Computed values

crystal	space group	functional	modulus of elasticity in shear [GPa]	tensile modulus [GPa]	experiment
TaNb3	Fm-3m	r2SCAN	37	105	-
Co7 V1	Fm-3m	r2SCAN	104	262	-
Al1 K1 Mo2 O8	P-3m1	r2SCAN	31	75	-
Cl1 Dy1 O3 Ti1	C2/m	r2SCAN+rVV10	46	120	-
Ca1 Co3 O12 V4	Im-3	r2SCAN	105	271	-
C1 Ti2 Zr1	Cmmm	r2SCAN	73	185	-
CsBaCoF6	F-43m	r2SCAN+U	17	46	-
O9 Sr3 Y4	R32	r2SCAN	51	134	-
Ba3 Lu4 O9	R32	r2SCAN	58	150	-
Mg3 N4 Sn1 Sr1	Cm	r2SCAN	55	140	-
O12 Sr4 Ti1 Zr3	P-1	r2SCAN+rVV10	91	231	-
O8 V3 Zn1	Iba2	r2SCAN+U	46	122	-
F6 Hg1 Mg2	P4_2/mnm	r2SCAN	30	82	-
Ag1 Al1 Hg2 S4	I-42m	r2SCAN+rVV10	15	42	-
Mn6Zn2CN	P4/mmm	r2SCAN	79	194	-
Ba4 In1 O8 Ta1	Cmmm	r2SCAN	53	137	-
SrC4H4O6·H2O	P21	r2SCAN+rVV10	18	45	-
Hg1 Te4 Zn3	I-42m	r2SCAN+rVV10	22	56	-
ferroelectric orthorhombic HfO2	-	r2SCAN+rVV10	122	310	HfO2 (P21/c): shear modulus 109.2 GPa (powder, sonic resonance at room temperature), Young's modulus 283.6 GPa (powder, sonic resonance at room temperature)
Ba2SrUO6	P21/c	r2SCAN	41	108	-
Ge1 Ni1 V1	Pnma	r2SCAN	86	218	-
Cd1 Cu2 S1 Si1 Te3	Cm	r2SCAN	25	66	-
Ga1 La1 Zn1	C2/m	r2SCAN	42	102	-
B2 Fe2 K2 O7	P321	r2SCAN+U	18	49	-